Calculations on Hf3SnO8 (space group P-4m2) (at 6 GPa) with GGA-PBEsol yield a calculated energy gap of 2.7 eV.

Calculations on AlB2-type CrB2 (space group P6/mmm) (at 16 GPa) with GGA-PBEsol yield a total magnetic moment per atom of 0.2 μB/atom.

With GGA-PBE, we obtain for InS (space group P63mc) (remark: doubtful) a DOS near E_F (about ±0.2 eV) of 0.506 states/eV per atom and an average Fermi velocity of 5.217 10⁵ m/s.

With r²SCAN, we obtain for YLuRu6C4 (space group P6/mmm) (+2.25% biaxial strain in the (0001) plane) a lattice constant a of 5.570 Å, a lattice constant c of 5.735 Å, a crystallographic density D_x of 9.894 g cm⁻³, an average nearest-neighbor distance of 2.270 Å, a minimum first-shell coordination distance d_min of Ru of 2.147 Å and a distance from ruthenium to the furthest atom in its first coordination sphere of 2.162 Å.

Calculations on Zr3Si3N8 (space group R3) with GGA-PBE yield a lattice constant a of 9.298 Å, a lattice constant c of 6.747 Å, a crystallographic density D_x of 4.635 g cm⁻³, an average nearest-neighbor distance of 1.814 Å, a minimum first-shell coordination distance d_min of N of 1.713 Å and a distance from nitrogen to the furthest atom in its first coordination sphere of 1.983 Å.

With DFT-LDA, we obtain for Ni (space group Cmcm) a density of states at the Fermi energy of 1.713 states/eV per atom, an average Fermi velocity of 2.173 10⁵ m/s, a degree of spin polarisation around E_F of -75.53 % and a maximum spin magnetic moment on a single atom of 0.631 Bohr magnetons. When Ni (fcc, Fm-3m) is measured, the ordered moment is 0.6 μB (for Ni, 0 K, neutron diffraction).

With GGA-PBE, we obtain for Sr2ZrPbO6 (space group Amm2) (remark: doubtful: it includes the strain energy of another functional's geometry) an E_f of -2.4 eV/atom.

With DFT-LDA, we obtain for B2 IrAl (-1% uniaxial strain along [111]) (remark: doubtful) a DOS near E_F (about ±0.2 eV) of 0.250 states/eV per atom.

With GGA-PBEsol, we obtain for Au3Ag2Cu2Al2 (space group P3m1) (at 4.5 GPa) a volumetric strain of -2.882 %.

Calculations on ScInN2 (space group P3m1) (+1.2% biaxial strain in the (0001) plane) with DFT-LDA yield a volume per atom of 14 Å³ per atom.

With GGA-PBEsol, we obtain for HfTi2O6 (space group C2) a volume per atom of 21 Å³ per atom.

With AM05, we obtain for FeCoB2 (space group I-4m2) a total magnetic moment per atom of 0.4 μB/atom.

With GGA-PBE, we obtain for Ge3Sn (space group P-3m1) (+0.8% biaxial strain in the (0001) plane) a volume per atom of 27 Å³ per atom.

With GGA-PBEsol, we obtain for CaNiGeH (space group P4/nmm) (+1% biaxial strain in the (100) plane) a volume per atom of 15 Å³ per atom. When unstrained CaNiGeH (P4/nmm) is measured, the volume is 15.56 Å³/atom (diffraction).

With r²SCAN, we obtain for Bi2FeAlO6 (space group Fm-3m) a degree of spin polarisation around E_F of -99.78 %.

Calculations on paraelectric LiNbO3 (space group R-3c) with GGA-PBE yield an E_f of -2.6 eV/atom. As measured, LiNbO3 (hexagonal, R3c) has a formation enthalpy of -1365.2 kJ/mol (298 K).

With GGA-PBE, we obtain for LaScAl2O6 (space group P4/nbm) a calculated minimum vertical band gap of 2.857 eV.

With GLLB-SC, we obtain for Cu3NbSe2S2 (space group Cmm2) (+1% biaxial strain in the (001) plane, other dimensions held) a direction-averaged hole mass m_h (harmonic mean) of 0.668 m_e.

Calculations on HfSn2SiO8 (space group Cmm2) (-0.75% uniaxial strain along [010]) with HSE06@PBE yield a calculated minimum vertical band gap of 3.847 eV.

With GGA-PBEsol, we obtain for rutile (TiO2) (-3% biaxial strain in the (001) plane) a lowest ω_opt(Γ) (< 0 if imaginary) of 83.74 1/cm, an orientationally averaged electronic relative permittivity ε_r,∞ of 8.092 and an isotropically averaged refractive index n(λ → ∞) of 2.845. In experiments on unstrained TiO2 (P42/mnm), the electronic permittivity is 6.34 (average over crystal directions). In experiments on unstrained TiO2 (rutile, P42/mnm), the refractive index is 2.903 (at 589 nm, higher of two principal indices).

Calculations on MgCoGeO4 (space group Imma) (-0.5% biaxial strain in the (010) plane) with rigid-ion Morse (force field) yield a volume per atom of 10 Å³ per atom.

With GGA-PBE, we obtain for WTi4C5 (space group R-3m) a volume per atom of 10 Å³ per atom.

With SevenNet-0 (machine-learned potential), we obtain for Sr2F3Cl (space group R3m) a single-crystal elastic constant C44 of 15.96 GPa, a Poisson's ratio (Voigt–Reuss–Hill average) of 0.297, a polycrystalline longitudinal sound velocity of 4.370 km/s, a v_t (polycrystal) of 2.349 km/s and a Debye temperature from elastic constants of 284.8 K.

With rev-vdW-DF2, we obtain for Cd5SeTe4 (space group I4/mmm) a lowest ω_opt(Γ) (< 0 if imaginary) of 25.81 1/cm.

With r²SCAN, we obtain for Ni3Cu3Sn2 (space group Pm) (-2% uniaxial strain along [100]) a volume per atom of 13 Å³ per atom.

With GGA-PBEsol, we obtain for Cs2NiO2 (space group I4/mmm) (-2.4% biaxial strain in the (001) plane) an electron band mass of 3.58 m_e.

Calculations on Sn2GeSi (space group P-4m2) (at 3 GPa) with GGA-PBEsol yield a lattice constant a of 4.215 Å, a lattice constant c of 5.944 Å, a crystallographic density D_x of 5.316 g cm⁻³, an average nearest-neighbor distance of 2.571 Å, a minimum first-shell coordination distance d_min of Sn of 2.564 Å and a distance from tin to the furthest atom in its first coordination sphere of 2.594 Å.

With PET-OMat-S (machine-learned potential), we obtain for BaMgTe2O7 (space group Ama2) (-3% uniaxial strain along [100]) a volume per atom of 15 Å³ per atom. When unstrained BaMgTe2O7 (Ama2) is measured, the volume is 14.04 Å³/atom (296 K, diffraction).

Calculations on InAlAsBi (space group Pmm2) with PET-OMat-S (machine-learned potential) yield an E_f of -0.1 eV/atom.

With HSE06@PBE, we obtain for WSeTe (space group P-6m2) (+0.5% biaxial strain in the (0001) plane) a calculated minimum vertical band gap of 0.998 eV.

Calculations on Se2MoO9 (space group Cmmm) (at 6 GPa) with GGA-PBEsol yield a volume per atom of 13 Å³ per atom.

Calculations on a sheet of BiInSeTe2 with HSE (remark: doubtful) yield an ionization potential (IP) of 5.5 eV.